Computed values

With HSEsol, we obtain for chalcopyrite CuGaSe₂ (#122) ((110)-plane biaxial strain: +2.25%) a calculated min. direct gap of 1.260 eV, an energy difference ΔE with respect to the unstrained lattice of 8.806 meV/atom and a mean biaxial stress (tension positive) of 2.837 GPa. When unstrained CuGaSe2 (I-42d) is measured, the band gap is 1.7 eV (experimental value quoted from Samanta).